Calculated properties

crystal; symmetry; case; method; remark; result; measured
cubic CoAu3; Pm-3m, No. 221; -; PET-OMat-S (machine-learned potential); not the ground state; energy of formation 0.2 eV/atom; -
IrCoAl2; P4/mmm; -; PBE; -; "density of states within about 0.2 eV of the Fermi level 0.275 states/eV per atom; mean Fermi velocity 4.487 10⁵ m/s; spin polarisation near the Fermi level 25.93 %; largest spin moment on one atom 0.324 μB"; -
CdZnSnO4; Pmma; -; PBE; -; bulk modulus 130 GPa; -
tetragonal ScSnSe2I; I-4m2, No. 119; -; PET-OMAD-S (machine-learned potential); -; "elastic constant C44 7.82 GPa; Poisson's ratio (Hill average) 0.390; longitudinal speed of sound in a polycrystal 3.391 km/s; transverse speed of sound in a polycrystal 1.443 km/s; elastic Debye temperature 152.3 K"; -
monoclinic NbW3S7Se; Pm, No. 6; +2% biaxial strain parallel to (001); PBE+D3(BJ); doubtful: the average over energy may be far from the value at the Fermi level itself, and can even change the other way; density of states within about 0.4 eV of the Fermi level 0.228 states/eV per atom; -
hexagonal Ag2Bi; P6/mmm, No. 191; -; r2SCAN; -; "density of states within about 0.2 eV of the Fermi level 0.392 states/eV per atom; mean Fermi velocity 8.762 10⁵ m/s"; -
tetragonal CsAgO; I4/mmm, No. 139; lattice fixed to that of RbAgO; PBE+D4; -; mean electron mass 0.42 m_e; -
Nb8Ni2SnSi; P422; +1.5% biaxial strain in the (110) plane; PET-MAD-S 1.6 (machine-learned potential); -; volume 17 Å³/atom; -
tetragonal Sc2Ru3Pd3C2; P-4m2, No. 115; lattice fixed to that of Sc2Ru3Ni3C2; r2SCAN; -; density of states within about 0.2 eV of the Fermi level 0.405 states/eV per atom; -
3C-carborundum; F-43m, No. 216; -; PET-OMat-S (machine-learned potential); without LO-TO splitting; top optical phonon 778 cm-1; highest zone-centre phonon 797.5 cm⁻¹ (3C (zinc blende), 292 K, FTIR reflectance)
hexagonal LiPd; P-6m2, No. 187; +3% biaxial strain parallel to (10-10); PBEsol; without LO-TO splitting; top optical phonon 370 cm-1; -
orthorhombic GeC2O6; C222, No. 21; -; PBE0@PBE; -; calculated band gap 7.2 eV; -
AlSb; -; sheet, -0.75% uniaxial strain in its plane, at right angles to a shortest lattice vector; LDA (VWN); -; calculated band gap 0.0 eV; -
R8 Si; R-3; -1% biaxial strain in the (0001) plane; HSE03; -; calculated band gap 0.0 eV; unstrained Si (diamond structure, Fd-3m): band gap 1.12 eV
monoclinic tungsten sulfide selenide; Cm, No. 8; -2% biaxial strain parallel to (001); GFN1-xTB (tight binding); -; "energy relative to the unstrained cell 10.31 meV/atom; mean in-plane stress, positive in tension -4.792 GPa"; -
monoclinic SnGeSiSe6; P2, No. 3; -; SevenNet-0 (machine-learned potential); -; volume 38 Å³/atom; -
Bi5SbTe9; -; sheet, -0.5% biaxial strain in its plane; PBEsol; -; "energy relative to the unstrained cell 0.384 meV/atom; mean in-plane stress, positive in tension -0.367 N/m"; -
tetrataenite (NiFe); -; uniaxial strain ∥ [100]: +0.5%; optB88-vdW; -; volume 11 Å³/atom; unstrained NiFe (P4/mmm): volume 11.49 Å³/atom (diffraction)
RhPt2; P-3m1; +1.5% biaxial strain in the (0001) plane; PBE; -; lowest optical phonon at the zone centre (negative if imaginary) 77.37 cm⁻¹; -
CuBiSeCl2; Cmcm; +1.6% biaxial strain in the (001) plane; r2SCAN+D3(BJ); -; volume 23 Å³/atom; -
cubic MnPtNi6; Fm-3m, No. 225; uniaxial strain ∥ [001]: +1.5%; PET-OMat-S (machine-learned potential); -; volume 12 Å³/atom; -
LuAuSn; F-43m; -; SCAN; -; calculated smallest direct gap 0.679 eV; -
rhombohedral ordered CdSe0.5Te0.5; R3m, No. 160; -3.6% biaxial strain parallel to (0001); SevenNet-0 (machine-learned potential); -; "energy relative to the unstrained cell 14.21 meV/atom; mean in-plane stress, positive in tension -2.026 GPa"; -
rhombohedral HfZrCSe; R3m, No. 160; -; PBEsol; -; "lattice constant a 3.434 Å; lattice constant c 18.70 Å; density 9.406 g/cm³; mean distance to the nearest neighbour 2.410 Å; shortest distance from Se to its first shell of neighbours 2.764 Å; longest distance from Se to its first shell of neighbours 2.801 Å"; -
CdZnSe2; R3m; -; vdW-DF-C09; -; lowest optical phonon at the zone centre (negative if imaginary) 46.08 cm⁻¹; -
NaCl-type ytterbium(II) selenide; -; +1% biaxial strain parallel to (001); PBEsol; doubtful; "mean distance to the nearest neighbour 2.891 Å; shortest distance from Yb to its first shell of neighbours 2.891 Å; longest distance from Yb to its first shell of neighbours 2.926 Å"; -
rhombohedral CuInAsCl; R3m, No. 160; -; PBE+D3(BJ); doubtful; density of states within about 0.2 eV of the Fermi level 0.465 states/eV per atom; -
trigonal ordered Sn0.375Ge0.625; P3m1, No. 156; -; PET-OMat-S (machine-learned potential); -; volume 29 Å³/atom; -
orthorhombic La3Si2N3O4; Immm, No. 71; +1.5% biaxial strain parallel to (001); PBE; -; "lattice constant a 3.696 Å; lattice constant b 3.783 Å; lattice constant c 21.00 Å; density 6.547 g/cm³; mean distance to the nearest neighbour 2.111 Å; shortest distance from Si to its first shell of neighbours 1.770 Å"; -
tetragonal strontium lanthanum gallate; I4mm, No. 107; uniaxial strain ∥ [110]: -1%; PBEsol; doubtful; hole mass (harmonic mean over directions) 2.245 m_e; -
In3Al3AsSb5; Pmm2; +1% biaxial strain in the (001) plane; r2SCAN; -; volume 31 Å³/atom; -
monoclinic ordered Sn0.4Si0.6; Cm, No. 8; -2% biaxial strain parallel to (001); SCAN; doubtful; density of states within about 0.2 eV of the Fermi level 0.072 states/eV per atom; -